DFT results

compound	symmetry	case	method	remark	result	observed
Pb7S2Se2Te3	C2/m	-	DFT-r2SCAN	-	a 19.46 Å; b lattice parameter 4.422 Å; lattice constant c 10.83 Å; density 7.890 g cm⁻³; mean distance to the closest neighbouring atom 3.054 Å; conventional unit-cell parameter β 111.8 °	-
Ca₂NH	R3̄m	-	DFT-r2SCAN	-	a 3.557 Å; lattice constant c 17.48 Å; density 2.476 g cm⁻³; mean distance to the closest neighbouring atom 2.462 Å	-
CaAg₂GeSi	I4mm	-	DFT-r2SCAN	-	a 4.282 Å; lattice constant c 10.73 Å; density 6.017 g cm⁻³; mean distance to the closest neighbouring atom 2.610 Å	-
RuPdGaAl	F4̄3m	-	DFT-r2SCAN	-	a 6.027 Å; density 9.229 g cm⁻³; mean distance to the closest neighbouring atom 2.610 Å	-
Ti2Mo2Ru	I4/mmm	-	DFT-r2SCAN	-	a 3.109 Å; lattice constant c 15.69 Å; density 8.511 g cm⁻³; mean distance to the closest neighbouring atom 2.660 Å	-
B₃AlSb₃As	Amm2	pressurized to 1.5 GPa	DFT-r2SCAN	-	a 3.765 Å; b lattice parameter 7.563 Å; lattice constant c 10.81 Å; density 5.392 g cm⁻³; mean distance to the closest neighbouring atom 2.224 Å; average distance from the Sb site to its 4 nearest neighbors 2.352 Å	-
ramsdellite TiO₂	Pnma	-	DFT-HSE06	-	a 9.428 Å; b lattice parameter 2.954 Å; lattice constant c 4.893 Å; density 3.893 g cm⁻³; mean distance to the closest neighbouring atom 1.884 Å; minimum first-shell coordination distance d_min of Ti 1.877 Å	a = 9.459, b = 2.958, c = 4.902 Å (diffraction, on the paper's own axes), density 3.87 g/cm³ (TiO2-R (ramsdellite))
FrLuS₂	P6₃/mmc	-	DFT-r2SCAN	-	a 4.019 Å; lattice constant c 16.35 Å; density 6.713 g cm⁻³; mean distance to the closest neighbouring atom 2.925 Å	-
NbN	I4₁md	-	DFT-r2SCAN	-	a 2.905 Å; lattice constant c 10.31 Å; density 8.168 g cm⁻³; mean distance to the closest neighbouring atom 2.219 Å; minimum first-shell coordination distance d_min of Nb 2.219 Å; distance from Nb to its farthest first-shell neighbor 2.263 Å	NbN (fcc, Fm-3m): density 8.4 g/cm³ (298 K)
ordered Mg₀.₂₅Cd₀.₅Zn₀.₂₅Te	Pmm2	-	DFT-r2SCAN	-	a 4.533 Å; b lattice parameter 9.100 Å; lattice constant c 6.423 Å; density 5.170 g cm⁻³; mean distance to the closest neighbouring atom 2.735 Å	-
YInSc₂Al₂N₆	Cm	-	DFT-r2SCAN	-	a 10.45 Å; b lattice parameter 3.169 Å; lattice constant c 8.924 Å; density 5.362 g cm⁻³; mean distance to the closest neighbouring atom 2.135 Å; conventional unit-cell parameter β 115.3 °	-
paramontroseite VO₂	Pnma	-	DFT-r2SCAN	-	a 9.285 Å; b lattice parameter 2.835 Å; lattice constant c 4.808 Å; density 4.353 g cm⁻³; mean distance to the closest neighbouring atom 1.845 Å; minimum first-shell coordination distance d_min of V 1.835 Å	a = 9.39, b = 2.93, c = 4.89 Å (diffraction, on the paper's own axes), density 4 g/cm³ (paramontroseite, orthorhombic)
orthorhombic V₂O₅	Pmmn	biaxially strained by -1% in the (001) plane	DFT-r2SCAN	-	a 3.506 Å; b lattice parameter 11.40 Å; lattice constant c 4.466 Å; density 3.383 g cm⁻³; mean distance to the closest neighbouring atom 1.682 Å; minimum first-shell coordination distance d_min of O 1.572 Å	V2O5 (Pmmn): a = 3.545, b = 11.498, c = 4.345 Å (diffraction, on the paper's own axes); unstrained V2O5 (rhombic, Pmmn): density 3.357 g/cm³ (291 K)
Ge₅SnS₅Te	P3m1	-	rVV10	doubtful	a 3.842 Å	-
scheelite CaWO₄	-	biaxially strained by +0.75% in the (001) plane	DFT-r2SCAN	-	a 5.282 Å; lattice constant c 11.28 Å; density 6.076 g cm⁻³; mean distance to the closest neighbouring atom 1.897 Å; minimum first-shell coordination distance d_min of O 1.790 Å; distance from O to its farthest first-shell neighbor 1.790 Å	unstrained CaWO4 (scheelite, I41/a): a = 5.25, c = 11.39 Å; unstrained CaWO4 (tetragonal, I41/a): density 6.12 g/cm³ (293 K, X-ray density)
Si₅C₃Ge₂	I4̄m2	-	DFT-PBEsol	-	a 3.331 Å; lattice constant c 24.87 Å; density 3.871 g cm⁻³; mean distance to the closest neighbouring atom 2.045 Å	-
NaSnGaF6	P312	-	DFT-r2SCAN	-	a 5.488 Å; lattice constant c 4.946 Å; density 4.188 g cm⁻³; mean distance to the closest neighbouring atom 1.998 Å	-
V₄Mo	R3̄m	pressurized to 16 GPa	DFT-r2SCAN	-	a 4.156 Å; lattice constant c 12.82 Å; density 7.784 g cm⁻³; mean distance to the closest neighbouring atom 2.528 Å; minimum first-shell coordination distance d_min of V 2.518 Å; distance from V to its farthest first-shell neighbor 2.973 Å	-
Y2ZrN3	P-3m1	at 8 GPa	DFT-r2SCAN	-	a 3.325 Å; lattice constant c 8.219 Å; density 6.565 g cm⁻³; mean distance to the closest neighbouring atom 2.330 Å; minimum first-shell coordination distance d_min of Y 2.372 Å; distance from Y to its farthest first-shell neighbor 2.418 Å	-
Nb₃C₂	P4/mbm	-	DFT-r2SCAN	-	a 6.179 Å; lattice constant c 3.176 Å; density 8.290 g cm⁻³; mean distance to the closest neighbouring atom 2.316 Å; mean nearest-neighbour (NN) distance of niobium for a coordination number of 4 2.378 Å	-
ordered BaMg₀.₅Cd₁.₅Ge₂	C222	biaxially strained by +1% in the (001) plane	DFT-r2SCAN	-	a 6.703 Å; b lattice parameter 11.42 Å; lattice constant c 6.592 Å; density 6.100 g cm⁻³; mean distance to the closest neighbouring atom 2.872 Å; minimum first-shell coordination distance d_min of Mg 2.776 Å	-
CdAs₂	I4₁22	-	DFT-PBEsol	-	a 7.960 Å; lattice constant c 4.672 Å; density 5.885 g cm⁻³; mean distance to the closest neighbouring atom 2.533 Å; minimum first-shell coordination distance d_min of As 2.453 Å; distance from As to its farthest first-shell neighbor 2.692 Å	a = 7.95, c = 4.68 Å (tetragonal), density 5.88 g/cm³ (tetragonal)
ordered Mg₀.₅Zn₀.₅S₀.₇₅Te₀.₂₅	Amm2	-	DFT-r2SCAN	-	a 4.017 Å; b lattice parameter 8.122 Å; lattice constant c 11.47 Å; density 3.577 g cm⁻³; mean distance to the closest neighbouring atom 2.426 Å; minimum first-shell coordination distance d_min of Zn 2.373 Å	-
Ge5SSe3Te	R3m	at 3 GPa	DFT-r2SCAN	-	a 3.910 Å; lattice constant c 50.19 Å; density 5.695 g cm⁻³; mean distance to the closest neighbouring atom 2.638 Å; minimum first-shell coordination distance d_min of Se 2.626 Å; distance from Se to its farthest first-shell neighbor 3.002 Å	-
Zr2Fe2Al	Immm	+3% uniaxial strain along [100]	DFT-r2SCAN	-	a 4.202 Å; b lattice parameter 5.129 Å; lattice constant c 7.547 Å; density 6.558 g cm⁻³; mean distance to the closest neighbouring atom 2.416 Å; minimum first-shell coordination distance d_min of Al 2.589 Å	-
beta-GaS	-	-	r²SCAN+D3(BJ)	-	a 3.580 Å; lattice constant c 15.51 Å; density 3.930 g cm⁻³; mean distance to the closest neighbouring atom 2.326 Å	a = 3.585, c = 15.5 Å (hP8), density 3.86 g/cm³ (hexagonal (lamellar))
InGa₂P₂Sb	Cm	-	DFT-r2SCAN	-	a 13.57 Å; b lattice parameter 4.115 Å; lattice constant c 5.842 Å; density 4.920 g cm⁻³; mean distance to the closest neighbouring atom 2.439 Å; conventional unit-cell parameter β 115.1 °	-
Sn₂Ge₄SiC	Fmm2	+2.4% strain applied along the [001] axis	DFT-r2SCAN	-	a 7.817 Å; b lattice parameter 7.910 Å; lattice constant c 11.46 Å; density 5.325 g cm⁻³; mean distance to the closest neighbouring atom 2.267 Å; minimum first-shell coordination distance d_min of C 2.069 Å	-
Ru₂PtAl₃	Cmmm	-	DFT-r2SCAN	-	a 4.187 Å; b lattice parameter 12.60 Å; lattice constant c 3.064 Å; density 9.822 g cm⁻³; mean distance to the closest neighbouring atom 2.569 Å; minimum first-shell coordination distance d_min of Al 2.557 Å	-
Nb₂MoCu	P4/mmm	-	DFT-r2SCAN	-	a 3.257 Å; lattice constant c 5.985 Å; density 9.032 g cm⁻³; mean distance to the closest neighbouring atom 2.743 Å	-
KCoSe₂	R3̄m	-	DFT-HSE06	-	a 3.663 Å; lattice constant c 21.90 Å; density 5.011 g cm⁻³; mean distance to the closest neighbouring atom 2.634 Å; mean nearest-neighbour (NN) distance of potassium for a coordination number of 6 3.233 Å	-
SrPb₄Se₂S₃	Immm	-	DFT-r2SCAN	-	a 4.302 Å; b lattice parameter 6.070 Å; lattice constant c 21.50 Å; density 6.926 g cm⁻³; mean distance to the closest neighbouring atom 3.012 Å	-